Simulation summary

Task: estimate the hybrid DFT (HSE06) result for SrPbHf2O6 [Imm2] (-2% uniaxial strain along [001]).
Answer: computed lowest direct band-gap energy E_dir 4.802 eV

Task: estimate the AFQMC result for Ca2AsH [P-3m1].
Answer: E_coh 2.891 eV/atom

Q: What does MS-B86bl give for BeCd2ZnTe4 [I-4]?
A: The computed band gap is 1.57 eV.

Q: What does DFT-PBEsol give for Sr2PtCo3 [R-3m]?
A: The atomic volume is 17.2 Å³/atom.

Q: What does DFT (r2SCAN) give for CaMg2Se3 [Immm]?
A: The min. optical phonon freq. at Γ (imag. as negative) is 86.29 cm⁻¹, the average high-frequency dielectric constant is 5.594 and the direction-averaged n(0) is 2.365.

Q: What does hybrid DFT (HSE06) give for Ti2NiPd [P4mm] (remark: without LO-TO splitting)?
A: The highest Γ-point phonon frequency is 302 cm⁻¹.

Task: estimate the rigid-ion Morse (force field) result for ZnSnO3 [R32].
Answer: atomic volume 11.1 Å³/atom

Task: estimate the DFT-PBEsol result for Ca2HfSnO6 [C2/m].
Answer: atomic volume 12.6 Å³/atom

Q: What does hybrid DFT (HSE06) give for Ba3HfSnPbO9 [P3m1] (using the Ba3HfTiSnO9 cell parameters)?
A: The computed lowest direct band-gap energy E_dir is 3.852 eV.

Q: What does DFT-PBEsol give for CaCl2 [Fm-3m]?
A: The atomic volume is 24.2 Å³/atom.
Experiment gives CaCl2 (Pnnm) a volume of 28.09 Å³/atom (diffraction).

Task: estimate the HISS+SOC result for BaPtAs2 [P2/m].
Answer: computed band gap 0.00 eV

Task: estimate the DFT-PBEsol result for Hg4Mg2SeTe5 [Cm].
Answer: formation energy -0.39 eV/atom

Task: estimate the DFT (LDA) result for ZrVI6 [P-31m] (remark: not the ground state).
Answer: min. optical phonon freq. at Γ (imag. as negative) 45.52 cm⁻¹

Q: What does DFT (r2SCAN) give for CsRbSbF5 [Amm2] ((100) plane strained biaxially by +1.6%, remaining dimensions unchanged)?
A: The E(ε) − E(0) is 1.364 meV per atom and the average in-plane stress (tensile positive) is 0.644 GPa.

Q: What does PBEsol+D3(BJ)-ATM give for Mg4TeSe3 [Pm-3m] (-1% biaxial strain in the (111) plane)?
A: The atomic volume is 20.7 Å³/atom.

Q: What does PBEsol+SOC give for AuAlS2 [I-42d]?
A: The hole effective mass (harmonic mean over directions) is 0.464 m_e.

Q: What does DFT (r2SCAN) give for chalcopyrite CuGaS2 [I-42d]?
A: The bulk modulus B0 is 85 GPa.
In the lab, it shows a bulk modulus of 94 GPa (chalcopyrite).

Task: estimate the mBEEF result for CdHg2ZnS4 [I-42m].
Answer: computed band gap 0.93 eV

Task: estimate the WC result for Sc2Te3 [C2/c].
Answer: N(E) within ~0.2 eV of EF 0.041 states/eV per atom

Task: estimate the DFT (LDA) result for LiH [Fm-3m].
Answer: computed band gap 2.53 eV

Q: What does TM give for Zr2AlSi2 [C2/c]?
A: The N(E) within ~0.2 eV of EF is 0.462 states/eV per atom.

Task: estimate the DFT (r2SCAN) result for ZrAlN2 [I41/amd].
Answer: atomic volume 10.5 Å³/atom

Q: What does GFN1-xTB (tight binding) give for Si5CGe4 [I-4m2]?
A: The atomic volume is 20.1 Å³/atom.

Task: estimate the rVV10 result for CdCoS2 [P-4m2] (remark: not the ground state).
Answer: bulk modulus B0 31 GPa